{"compound": "SnSi7", "space_group": "Pm", "system": "+0.75% biaxial strain in the (100) plane", "method": "PBE", "total energy per atom referenced to zero strain [meV atom⁻¹]": 1.469, "half-trace of the in-plane stress tensor (compression negative) [GPa]": 1.404}
{"compound": "h-BN", "system": "biaxially strained by +2.4% in the (0001) plane, cell otherwise fixed", "method": "rev-vdW-DF2", "mean nearest-neighbour distance [Å]": 1.484, "minimum first-shell coordination distance d_min of B [Å]": 1.484, "longest B–neighbour distance in the first coordination sphere [Å]": 1.484}
{"compound": "rhombohedral magnesium cadmium tin oxide MgCdSn2O6", "space_group": "R3", "system": "(0001) plane strained biaxially by -1%", "method": "HSE06@PBE", "calculated minimum direct energy gap [eV]": 3.289}
{"compound": "hexagonal lithium cobalt oxide LiCoO2", "space_group": "P6_3mc", "method": "PBE", "ΔE relative to R-3m [meV atom⁻¹]": 17.68}
{"compound": "orthorhombic Mn-Co-Al compound MnCoAl12", "space_group": "Amm2", "method": "PBE", "a [Å]": 8.788, "lattice parameter b [Å]": 7.437, "length of lattice vector c [Å]": 6.501}
{"compound": "trigonal Ag-In compound Ag3In", "space_group": "P-3m1", "system": "(0001) plane strained biaxially by +2.4%", "method": "PBEsol", "atomic volume [Å3/atom]": 18.7, "expt.": "unstrained Ag3In (Pm-3m): volume 17.79 Å³/atom (diffraction)"}
{"compound": "tetragonal PbTiO3", "system": "[100] axis strained uniaxially by +2.4%", "method": "PBE", "atomic volume [Å3/atom]": 14.0, "expt.": "unstrained PbTiO3 (P4mm): volume 12.63 Å³/atom (diffraction)"}
{"compound": "tetragonal barium iron niobium oxide Ba2FeNbO6", "space_group": "P4/mmm", "method": "r2SCAN+rVV10", "remark": "not the ground state; doubtful: it includes the strain energy of another functional's geometry", "enthalpy of formation [eV/atom]": -2.89}